{"compound": "RuCo2Ag", "space_group": "P3m1", "method": "DFT (r2SCAN)", "average volume per atom [Å^3/atom]": 13}
{"compound": "CaZn2Ga2", "space_group": "Fmmm", "method": "DFT (PBEsol)", "average DOS within approximately ±0.4 eV of the Fermi level [states/eV per atom]": 0.344, "ω_max(Γ) of the simulation cell [cm-1]": 243.8}
{"compound": "HfTiIn", "space_group": "P4/nmm", "system": "on the lattice of HfZrIn", "method": "PBEsol+DMFT", "maximum long-time d-shell magnetic moment in the paramagnetic phase [μ_B]": 0.308, "largest instantaneous d-shell magnetic moment [μ_B]": 1.669, "quasiparticle mass enhancement": 1.185}
{"compound": "trigonal BaO6PbS", "space_group": "P312", "method": "DFT-LDA", "average volume per atom [Å^3/atom]": 14}
{"compound": "tetragonal Hg4Po2SSe", "space_group": "I-4", "method": "DFT (PBEsol)", "average volume per atom [Å^3/atom]": 32}
{"compound": "rhombohedral hafnium niobium carbide (HfNbC)", "space_group": "R3m", "method": "DFT-LDA", "average DOS within approximately ±0.2 eV of the Fermi level [states/eV per atom]": 0.665, "average band velocity magnitude at EF [10⁵ m/s]": 3.800}
{"compound": "rhombohedral Ba-Pd-In-Al compound BaPdInAl", "space_group": "R3m", "method": "DFT (r2SCAN)", "resistivity ρ at 300 K [μΩ-cm]": 58}
{"compound": "tetragonal Cr-Mn-Al compound Cr2Mn3Al", "space_group": "P4/mmm", "method": "PET-OMat-S (machine-learned potential)", "average volume per atom [Å^3/atom]": 11}
{"compound": "BaCa2Br6", "space_group": "P-31m", "system": "+2.4% uniaxial strain along [0001]", "method": "DFT (PBEsol)", "strain energy per atom [meV per atom]": 0.734, "longitudinal stress in uniaxial tension (+) or compression (−) [GPa]": 0.277}
{"compound": "trigonal magnesium bismuth oxide (MgBi2O6)", "space_group": "P-31m", "method": "vdW-DF-C09", "elastic constant C44 [GPa]": 49.74, "VRH Poisson's ratio": 0.308, "longitudinal sound speed in the polycrystalline material [km s⁻¹]": 4.654, "polycrystalline transverse sound velocity [km s⁻¹]": 2.450, "Debye temperature ΘD from the average sound velocity [K]": 344.7}
{"compound": "rhombohedral scandium aluminum fluoride (ScAlF6)", "space_group": "R-3", "method": "sX-LDA", "remark": "doubtful: it includes the strain energy of another functional's geometry", "mixing energy relative to AlF3 and ScF3 in the R-3c structure [meV per atom]": -7.381}
{"compound": "hexagonal sodium zinc phosphide (NaZnP)", "space_group": "P63/mmc", "method": "MACE-MPA-0 (machine-learned potential)", "average volume per atom [Å^3/atom]": 21}
{"compound": "tetragonal Sc-Co-Ni compound Sc5Co4Ni", "space_group": "P4/mmm", "system": "uniaxial [100] strain of +2.4%, laterally clamped", "method": "hybrid DFT (HSE06)", "theoretical bandgap [eV]": 0.0}
{"compound": "CdZrAg", "space_group": "P63/mmc", "method": "PET-MAD-S 1.6 (machine-learned potential)", "elastic constant C44 [GPa]": 27.26, "VRH Poisson's ratio": 0.313, "longitudinal sound speed in the polycrystalline material [km s⁻¹]": 4.093, "polycrystalline transverse sound velocity [km s⁻¹]": 2.134, "Debye temperature ΘD from the average sound velocity [K]": 262.0}
{"compound": "monoclinic yttrium indium iodide (YInI4)", "space_group": "C2/m", "method": "hybrid DFT (HSE06)", "theoretical bandgap [eV]": 1.8}
{"compound": "monoclinic In3S3Sb", "space_group": "Cm", "method": "DFT (PBEsol)", "E_form [eV per atom]": -0.4}
{"compound": "orthorhombic Nb-Au-Li compound NbAuLi", "space_group": "Cmme", "system": "P = 12 GPa", "method": "DFT (r2SCAN)", "longest Nb bond length in the first coordination shell [Å]": 2.982, "dilatation ΔV/V [%]": -14.27}
{"compound": "vacancy-ordered double perovskite Cl6Cs2Ti", "method": "DFT (r2SCAN)", "E_form [eV per atom]": -2.2, "lab value": "formation enthalpy = -1797 kJ/mol"}
{"compound": "trigonal S3Sn2Te", "space_group": "P-3m1", "method": "rVV10", "average volume per atom [Å^3/atom]": 26}
{"compound": "WC-type MoP", "system": "uniaxial [1-100] strain of +2.4%, laterally clamped", "method": "r2SCAN+SOC", "average DOS within approximately ±0.2 eV of the Fermi level [states/eV per atom]": 0.407, "average band velocity magnitude at EF [10⁵ m/s]": 5.959, "strain energy per atom [meV per atom]": 8.959, "longitudinal stress in uniaxial tension (+) or compression (−) [GPa]": 8.202}
{"compound": "monoclinic Pd-Cu compound Pd2Cu3", "space_group": "C2/m", "method": "DFT (PBEsol)", "bulk modulus [GPa]": 182}
{"compound": "rhombohedral iridium platinum nickel silicide (IrPtNiSi3)", "space_group": "R3m", "method": "hybrid DFT (HSE06)", "average DOS within approximately ±0.2 eV of the Fermi level [states/eV per atom]": 0.349, "Voigt–Reuss–Hill shear modulus [GPa]": 32.33, "VRH Young's modulus [GPa]": 90.61, "elastic constant C11 [GPa]": 193.7, "elastic constant C12 [GPa]": 149.2, "elastic constant C13 [GPa]": 109.7}
{"compound": "KTlBa2Br6", "space_group": "R3", "method": "PET-MAD-S 1.6 (machine-learned potential)", "lowest optical phonon frequency at Γ (imaginary shown as negative) [cm-1]": 30.33}
{"compound": "Bi2O2Se", "space_group": "I4/mmm", "system": "+3% biaxial strain in the (100) plane, other dimensions held", "method": "DFT (r2SCAN)", "theoretical bandgap [eV]": 0.5}
{"compound": "orthorhombic Ti-Nb-Ga-Al compound TiNbGaAl", "space_group": "Pmmm", "system": "+2% equibiaxial strain in (100)", "method": "DFT (PBEsol)", "lowest optical phonon frequency at Γ (imaginary shown as negative) [cm-1]": 159.6}
{"compound": "FeAl", "space_group": "Imma", "system": "at 6 GPa", "method": "DFT (r2SCAN)", "remark": "doubtful: the cells may differ in a second way, such as a distortion that only some of them made, so their differences needn't come from the stated change", "average DOS within approximately ±0.2 eV of the Fermi level [states/eV per atom]": 0.686, "average band velocity magnitude at EF [10⁵ m/s]": 3.456, "spin polarization P close to the Fermi level [%]": -56.15, "highest spin moment of any atom [μ_B]": 2.309, "lab value": "FeAl (Pm-3m) at ambient pressure: ordered moment = 0 μB (for Fe)"}
{"compound": "orthorhombic tantalum phosphide (TaP2)", "space_group": "Immm", "method": "DFT (PBEsol)", "average volume per atom [Å^3/atom]": 16}
{"compound": "rhombohedral barium strontium telluride (BaSrTe2)", "space_group": "R3m", "method": "PBEsol+D3(BJ)", "average volume per atom [Å^3/atom]": 37}
{"compound": "Sr4Au4BiSb3", "space_group": "P-43m", "method": "MACE-MPA-0 (machine-learned potential)", "bulk modulus [GPa]": 47}
{"compound": "Ag2PdSn", "space_group": "P4/mmm", "method": "DFT (r2SCAN)", "bulk modulus [GPa]": 113}
{"compound": "monoclinic strontium calcium nitride (SrCaN4)", "space_group": "C2", "system": "+2% uniaxial deformation along [010]", "method": "DFT (r2SCAN)", "longest Ca bond length in the first coordination shell [Å]": 2.826, "average lateral strain [%]": -0.702}
{"compound": "rhombohedral Ge2SSe3Sn2", "space_group": "R3m", "method": "DFT (r2SCAN)", "remark": "doubtful: the gap is so narrow that the bands may be inverted", "effective mass of electrons [m_0]": 0.28}